Simulation summary

Task: estimate the r²SCAN result for Na substituting for Ge in Ge2N2O (Cm) (1 in 12).
Answer: unit-cell parameter a 5.761 Å, cell parameter along the b axis 9.438 Å, c 5.124 Å, average distance from the impurity site to the 4 nearest atoms 2.353 Å and change in cell volume per atom 0.882 %

Task: estimate the HSE06 result for the (11-20) surface plane of TiCsO6I (P312) (film 7.8 angstroms in thickness).
Answer: theoretical direct band gap 3.846 eV

Task: estimate the HSE06 result for a substitutional Au impurity at the Si site in ThSi2-type yttrium disilicide (on 1 of 20 sublattice sites).
Answer: density of states within about 0.4 eV of the Fermi energy 0.335 states/eV per atom

Task: estimate the PBEsol+D3 result for the (100) surface plane of ordered CuIn0.5Ga0.5SeTe (C2) (film 14.7 angstroms in thickness).
Answer: VBM depth below vacuum 4.72 eV

Q: What does PBEsol give for the (11-20) surface of Eu2O2S (P-3m1) (7.7 Å film)?
A: The work function is 4.17 eV.

Task: estimate the r2SCAN+SOC result for a neutral As vacancy (site 1 of 3) in Ca2Pt3CuAs4 (P-4m2) (30-atom cell).
Answer: density of states within about 0.4 eV of the Fermi energy 0.393 states/eV per atom

Q: What does r2SCAN+rVV10 give for the (010) surface plane of strontium metatantalate (C2/m) (film 3.9 angstroms in thickness)?
A: The theoretical direct band gap is 3.888 eV.
Experiment gives bulk SrTa2O6 (orthorhombic, Pnma) a band gap of 4.4 eV.

Task: estimate the r²SCAN result for Ba3SrNb2O9 (P-3m1).
Answer: atomic volume 15.7 A^3/atom
In experiments on Ba3SrNb2O9 (P63/mmc), the volume is 16.33 Å³/atom (diffraction).

Q: What does LDA give for the (100) surface of ScNiC2 (P4/nmm) (10.0 Å film)?
A: The density of states within about 0.2 eV of the Fermi energy is 0.479 states/eV per atom.

Task: estimate the PBEsol result for a neutral Ga-on-Al antisite in a sheet of AlGaS3 (periodic cell with 20 atoms).
Answer: VBM depth below vacuum 6.68 eV

Task: estimate the MACE-MPA-0 (machine-learned potential) result for InAuPd2Sc4 (R-3m) (remark: without LO-TO splitting).
Answer: maximum zone-center phonon frequency (no LO-TO splitting) 186 cm-1

Q: What does PET-OMAD-S (machine-learned potential) give for Au8Pd2Y (C2/m)?
A: The atomic volume is 17.1 A^3/atom.

Q: What does HSE06 give for a neutral Mo-on-Ge antisite (next to 2 Ge, 1 Mo and 5 Pd) in Pd2MoGe3 (Pmc21) (periodic cell with 24 atoms)?
A: The density of states within about 0.4 eV of the Fermi energy is 0.271 states/eV per atom.

Task: estimate the MACE-MPA-0 (machine-learned potential) result for Ta substituting for Zr in Hf6Zr2Mn (P-62m) (1 in 6).
Answer: substitution energy E_sub 0.04 eV

Q: What does AK13 give for Si substituting for As in Ga7AlP6As2 (Cmm2) (1 in 4) (remark: doubtful)?
A: The total magnetic moment per cell is 0.333 μB and the largest local magnetic moment (spin contribution) is 0.070 μB.

Q: What does MACE-MPA-0 (machine-learned potential) give for Pb3Sn5Ru (P-62m)?
A: The atomic volume is 26.8 A^3/atom.